Formula & Symmetry & Method & Remark & Result & experimental value \\
\hline
triclinic C₁₄H₁₃NO₆Zn & No. 2 & r2SCAN+rVV10 & - & pressure coefficient of the band gap dE_g/dP -214 meV/GPa; calculated volume deformation potential of the band gap a_V 2.95 eV; calculated hydrostatic deformation potential of the lowest direct gap (dE/d ln V) 3.00 eV; bulk modulus 13.8 GPa & - \\
tetragonal BiOS & No. 139 & r2SCAN+rVV10 & - & pressure coefficient of the band gap dE_g/dP -14.3 meV/GPa; calculated volume deformation potential of the band gap a_V 1.18 eV; calculated hydrostatic deformation potential of the lowest direct gap (dE/d ln V) -2.63 eV; bulk modulus 82.4 GPa & - \\
orthorhombic Sr₂SnO₄ & No. 64 & r²SCAN & - & pressure coefficient of the band gap dE_g/dP 72.7 meV/GPa; calculated volume deformation potential of the band gap a_V -8.99 eV; calculated hydrostatic deformation potential of the lowest direct gap (dE/d ln V) -8.73 eV; bulk modulus 124 GPa & Sr2SnO4 (I4/mmm): bulk modulus 122 GPa (powder, synchrotron XRD in a diamond anvil cell) \\
orthorhombic NiC₆N₂H₄Br₂ & No. 26 & r2SCAN+rVV10 & - & pressure coefficient of the band gap dE_g/dP -109 meV/GPa; calculated volume deformation potential of the band gap a_V 1.73 eV; calculated hydrostatic deformation potential of the lowest direct gap (dE/d ln V) 1.00 eV; slope of ln(magnetic moment) vs. ln(volume) 0.01; bulk modulus 15.8 GPa & - \\
monoclinic Li₃TaO₄ & No. 13 & r²SCAN & - & pressure coefficient of the band gap dE_g/dP -8.3 meV/GPa; calculated volume deformation potential of the band gap a_V 0.84 eV; calculated hydrostatic deformation potential of the lowest direct gap (dE/d ln V) 0.77 eV; bulk modulus 101 GPa & - \\
NZP-type CsHf₂(PO₄)₃ & - & r²SCAN & - & pressure coefficient of the band gap dE_g/dP 54.6 meV/GPa; calculated volume deformation potential of the band gap a_V -6.21 eV; calculated hydrostatic deformation potential of the lowest direct gap (dE/d ln V) -6.20 eV; bulk modulus 114 GPa & - \\
monoclinic C₆H₁₈N₂O₆S₂Zn & No. 15 & r2SCAN+rVV10 & - & pressure coefficient of the band gap dE_g/dP 65.8 meV/GPa; calculated volume deformation potential of the band gap a_V -1.08 eV; calculated hydrostatic deformation potential of the lowest direct gap (dE/d ln V) -1.03 eV; bulk modulus 16.4 GPa & - \\
orthorhombic K₂N₂SO₅ & No. 62 & r²SCAN & - & pressure coefficient of the band gap dE_g/dP -22.9 meV/GPa; calculated volume deformation potential of the band gap a_V 0.72 eV; calculated hydrostatic deformation potential of the lowest direct gap (dE/d ln V) 0.68 eV; bulk modulus 31.3 GPa & - \\
cubic Mg₆SiO₈ & No. 225 & r²SCAN & - & pressure coefficient of the band gap dE_g/dP 59.2 meV/GPa; calculated volume deformation potential of the band gap a_V -9.39 eV; calculated hydrostatic deformation potential of the lowest direct gap (dE/d ln V) -9.14 eV; bulk modulus 159 GPa & - \\
C9H10O4 & P1 & r2SCAN+rVV10 & - & pressure coefficient of the band gap dE_g/dP -135 meV/GPa; calculated volume deformation potential of the band gap a_V 2.04 eV; calculated hydrostatic deformation potential of the lowest direct gap (dE/d ln V) 1.08 eV; bulk modulus 15.1 GPa & - \\
Tl3As2Br9 & Cm & r2SCAN+rVV10 & - & pressure coefficient of the band gap dE_g/dP -205 meV/GPa; calculated volume deformation potential of the band gap a_V 3.56 eV; calculated hydrostatic deformation potential of the lowest direct gap (dE/d ln V) 3.55 eV; bulk modulus 17.4 GPa & - \\
Ca2MnO3(PO4) & Cm & r2SCAN+U & - & pressure coefficient of the band gap dE_g/dP 34.8 meV/GPa; calculated volume deformation potential of the band gap a_V -2.48 eV; calculated hydrostatic deformation potential of the lowest direct gap (dE/d ln V) -2.44 eV; slope of ln(magnetic moment) vs. ln(volume) -0.16; bulk modulus 71.2 GPa & - \\
monoclinic Mg(H₂SO₄)₂(HSO₄)₂ & No. 14 & r2SCAN+rVV10 & - & pressure coefficient of the band gap dE_g/dP 107 meV/GPa; calculated volume deformation potential of the band gap a_V -2.19 eV; calculated hydrostatic deformation potential of the lowest direct gap (dE/d ln V) -2.19 eV; bulk modulus 20.4 GPa & - \\
monoclinic NdCrOS₂ & No. 12 & r²SCAN & 4f levels left out; 4f moments left out & pressure coefficient of the band gap dE_g/dP 24.6 meV/GPa; calculated volume deformation potential of the band gap a_V -2.84 eV; slope of ln(magnetic moment) vs. ln(volume) 0.32; bulk modulus 115 GPa & - \\
orthorhombic BaCaMgSe₃ & No. 63 & r2SCAN+rVV10 & - & pressure coefficient of the band gap dE_g/dP -53.6 meV/GPa; calculated volume deformation potential of the band gap a_V 1.93 eV; calculated hydrostatic deformation potential of the lowest direct gap (dE/d ln V) 1.34 eV; bulk modulus 36.0 GPa & - \\
K5LiAs2 & P63/mmc & r2SCAN+rVV10 & - & pressure coefficient of the band gap dE_g/dP 102 meV/GPa; calculated volume deformation potential of the band gap a_V -1.69 eV; calculated hydrostatic deformation potential of the lowest direct gap (dE/d ln V) -2.24 eV; bulk modulus 16.5 GPa & - \\
orthorhombic Mg₃ZnO₄ & No. 65 & r²SCAN & - & pressure coefficient of the band gap dE_g/dP 44.0 meV/GPa; calculated volume deformation potential of the band gap a_V -7.61 eV; calculated hydrostatic deformation potential of the lowest direct gap (dE/d ln V) -7.69 eV; bulk modulus 173 GPa & - \\
C11H18O4 & P21 & r2SCAN+rVV10 & - & pressure coefficient of the band gap dE_g/dP -119 meV/GPa; calculated volume deformation potential of the band gap a_V 1.16 eV; calculated hydrostatic deformation potential of the lowest direct gap (dE/d ln V) 0.72 eV; bulk modulus 9.7 GPa & - \\
double perovskite Ba₂CoMoO₆ & - & r2SCAN+U & - & pressure coefficient of the band gap dE_g/dP -25.6 meV/GPa; calculated volume deformation potential of the band gap a_V 3.58 eV; calculated hydrostatic deformation potential of the lowest direct gap (dE/d ln V) 3.09 eV; slope of ln(magnetic moment) vs. ln(volume) -0.03; bulk modulus 140 GPa & - \\
orthorhombic BiCuO₃ & No. 62 & r²SCAN & - & pressure coefficient of the band gap dE_g/dP -3.9 meV/GPa; calculated volume deformation potential of the band gap a_V 0.17 eV; calculated hydrostatic deformation potential of the lowest direct gap (dE/d ln V) 0.52 eV; bulk modulus 42.8 GPa & - \\
hexagonal BaHfSi₃O₉ & No. 188 & r²SCAN & - & pressure coefficient of the band gap dE_g/dP 48.5 meV/GPa; calculated volume deformation potential of the band gap a_V -5.43 eV; calculated hydrostatic deformation potential of the lowest direct gap (dE/d ln V) -5.33 eV; bulk modulus 112 GPa & - \\
triclinic Ni₃OF₅ & No. 1 & r2SCAN+U & - & pressure coefficient of the band gap dE_g/dP -31.0 meV/GPa; calculated volume deformation potential of the band gap a_V 3.74 eV; calculated hydrostatic deformation potential of the lowest direct gap (dE/d ln V) 3.74 eV; slope of ln(magnetic moment) vs. ln(volume) 0.04; bulk modulus 121 GPa & - \\
trigonal GaNbF₆ & No. 149 & r²SCAN & - & pressure coefficient of the band gap dE_g/dP -312 meV/GPa; calculated volume deformation potential of the band gap a_V 2.86 eV; calculated hydrostatic deformation potential of the lowest direct gap (dE/d ln V) 2.45 eV; bulk modulus 9.2 GPa & - \\
zircon-type LuPO₄ & No. 141 & r²SCAN & - & pressure coefficient of the band gap dE_g/dP 52.5 meV/GPa; calculated volume deformation potential of the band gap a_V -8.30 eV; calculated hydrostatic deformation potential of the lowest direct gap (dE/d ln V) -8.30 eV; bulk modulus 158 GPa & bulk modulus 184 GPa (powder, high-pressure X-ray diffraction) \\